lonsdaleite (C) (P6₃/mmc) was studied in WC, where its volume equals 5.8 Å³ per atom. In experiments on it, the volume is 5.56 Å³/atom (diffraction).

the In (101̄0) surface (P6₃/mmc) (slab thickness = 14.5 Å) was studied in PBEsol, where its theoretical energy gap equals 0.00 eV. Experiment gives bulk In (phase not stated) a band gap of 0 eV (a metal, no gap).